formula, space group, method, remark, result, experiment
hexagonal Fe2P, -, DFT-LDA, -, formation energy -0.54 eV atom⁻¹, "formation enthalpy -160.3 kJ/mol (298 K, relative to white phosphorus)"
Tl2TeBr6, P4/mnc, r²SCAN, -, lattice constant a 7.408 Å; cell parameter along the c axis 11.112 Å, a = 7.468 Å (X-ray powder diffraction)
PrAs, Fm-3m, r2SCAN-L, -, cell volume per atom 28.2 Å3/atom, volume 26.96 Å³/atom (diffraction)
rock-salt SrS, Fm-3m, BLYP, -, ε_s 12.5, static permittivity 9.4
rock-salt CsH, Fm-3m, HSE, -, formation energy -0.19 eV atom⁻¹, formation enthalpy -50 kJ/mol (cubic)
celestine (SrSO4), "Pnma, orthorhombic", SCAN, -, B_0 74 GPa, "bulk modulus 81.8 GPa (celestite, single crystal, 298 K, adiabatic)"
rock-salt EuS, -, PBE+D3, "the same as its TO mode, since it is a metal in this method", long-wavelength LO phonon frequency ω_LO 216 cm-1, "zone-centre LO phonon 266.5 cm⁻¹ (cubic, IR measurement)"
half-Heusler ZrCoSb, F-43m, BEEF-vdW, -, lattice constant a 6.115 Å, a = 6.068 Å (MgAgAs type (half-Heusler))